At the HSE06 hybrid DFT level, cubic NpAl2 [Fd-3m] shows a D(E) averaged from about 0.4 eV below to about 0.4 eV above E_F of 0.438 states/eV per atom, a DOS spin polarization near E_F of 10.72 % and a maximum site-projected spin moment of 3.984 μ_B. In experiments on NpAl2 (Fd-3m), the ordered moment is 1.5 μB (for Np, by neutron diffraction, on a polycrystal).
According to optPBE-vdW, a (101)-oriented slab of Zr4GaSi (about 8 Å thick, orientation given in the ordered crystal's axes, with aluminum in place of the outermost gallium) has a D(E) averaged from about 0.2 eV below to about 0.2 eV above E_F of 0.954 states/eV per atom.
At the HSE06 hybrid DFT level, a substitutional Se impurity at the P site (site 4 of 6) in triclinic In6AlP6As [P1] (site fraction 1/12) (remark: doubtful) shows a substitution energy E_sub of 0.58 eV.
At the PET-OMat-S (machine-learned potential) level, the (100) surface plane of orthorhombic Mn2CoAl2B2 [Cmmm] (4.3 Å thick film) shows a surface energy σ of 2.94 J/m².
According to HSE06 hybrid DFT, the (100) surface plane of tetragonal Pd3Sn [I4/mmm] (8.1 Å thick film) has a calculated band gap of 0.00 eV.
According to PET-OMAD-S (machine-learned potential), a substitutional Nb impurity at the Ta site (site 2 of 2) in monoclinic Ta3Mo8 [C2/m] (site fraction 1/9) has a substitution energy E_sub of 0.16 eV.
According to HSE06 hybrid DFT, orthorhombic Co2Pt [Pnma] (remark: doubtful: it includes the strain energy of another functional's geometry) has a formation energy per atom of -0.34 eV per atom.
At the DFT-LDA level, the (010) surface plane of orthorhombic LaO2 [Amm2] (3.7 Å thick film) (remark: doubtful: it includes the strain energy of another functional's geometry) shows a surface energy σ of 0.97 J/m².
At the HSE06 hybrid DFT level, monoclinic ordered Rb2AlIn0.5Ga1.5 [Cm] shows a mass per unit volume of 3.727 g/cm3, an average nearest-neighbor distance of 3.011 Å, an a-axis length of 9.073 Å, a lattice parameter b of 15.57 Å, a c lattice constant of 6.339 Å and a β (conventional cell) of 134.3 degrees.
At the r2SCAN+rVV10 level, a substitutional Ru impurity at the Fe site (site 1 of 2) in hexagonal Fe3Co7 [P-6m2] (doped with 11.1% ruthenium) shows a D(E) averaged from about 0.4 eV below to about 0.4 eV above E_F of 0.885 states/eV per atom, a DOS spin polarization near E_F of -65.26 %, a net μ_spin per cell of 60.21 μ_B and a maximum site-projected spin moment of 2.849 μ_B.
According to DFT (PBEsol), the (100) surface plane of tetragonal RuRh2Pt [I4/mmm] (7.6 Å thick film) has a surface energy σ of 2.94 J/m².
At the r2SCAN meta-GGA level, the (110) surface plane of monoclinic Ag2PdO2 [C2/m] (8.5 Å thick film) shows a CBM depth below vacuum of 5.42 eV.
At the OFR2 level, the (001) surface plane of orthorhombic FeAl5 [Pmma] (20.8 Å thick film) shows a WF of 4.29 eV.
According to PET-OMat-S (machine-learned potential), Hf2Nb2CN2 [Imm2] has a bulk modulus B_0 of 228 GPa.
According to r2SCAN meta-GGA, the (100) surface plane of tetragonal Nb2Rh [I4/mcm] (9.3 Å thick film) has an average nearest-neighbor distance of 2.620 Å, a height difference between the highest and lowest nuclei in the film of 7.529 Å and a minimum interatomic distance of 2.566 Å.
At the HSE06 hybrid DFT level, Cs2K2HgSb2 [R-3m] shows a calculated largest energy gap near the Fermi level of 1.330 eV and a calculated energy gap between occupied and unoccupied states of 1.330 eV.